{"formula": "NiIn2", "sg": "P4/mmm", "xc": "r2SCAN meta-GGA", "average volume per atom [Å^3/atom]": 19.6}
{"formula": "hexagonal MoN2", "sg": "P-6m2", "case": "+1.5% biaxial strain in the (0001) plane", "xc": "MACE-MPA-0+D3(BJ) (machine-learned potential)", "average volume per atom [Å^3/atom]": 9.5}
{"formula": "Ni3SnN", "sg": "Pm-3m", "xc": "HSEsol", "average volume per atom [Å^3/atom]": 11.1}
{"formula": "orthorhombic Li3Rh6SiGe2", "sg": "Immm", "xc": "r²SCAN+rVV10", "average volume per atom [Å^3/atom]": 12.2}
{"formula": "trigonal Y3Zr2N4", "sg": "P-3m1", "xc": "r2SCAN meta-GGA", "average volume per atom [Å^3/atom]": 15.2}
{"formula": "tetragonal Mg2SeS", "sg": "P-4m2", "case": "4 + 4 superlattice", "xc": "LAK", "average volume per atom [Å^3/atom]": 24.5}
{"formula": "hexagonal InAlO2", "sg": "P6_3/mmc", "xc": "LAK", "average volume per atom [Å^3/atom]": 12.0}
{"formula": "Ag4SrP2", "sg": "R-3m", "xc": "r²SCAN+SOC", "average volume per atom [Å^3/atom]": 19.9}
{"formula": "NbCrCo", "sg": "Imma", "case": "at 12 GPa", "xc": "PET-OMat-S (machine-learned potential)", "average volume per atom [Å^3/atom]": 12.6}
{"formula": "alpha-Si3N4", "sg": "P31c", "case": "+3% biaxial strain in the (11-20) plane", "measured": "unstrained Si3N4 (P31c): volume 10.49 Å³/atom (diffraction)", "xc": "r2SCAN meta-GGA", "average volume per atom [Å^3/atom]": 10.9}
{"formula": "monoclinic Cs3Rb5S4", "sg": "Pm", "xc": "HSE06 hybrid DFT", "average volume per atom [Å^3/atom]": 38.4}
{"formula": "trigonal B3N2As", "sg": "P3m1", "case": "at 8 GPa", "xc": "PET-OMAD-S (machine-learned potential)", "average volume per atom [Å^3/atom]": 8.0}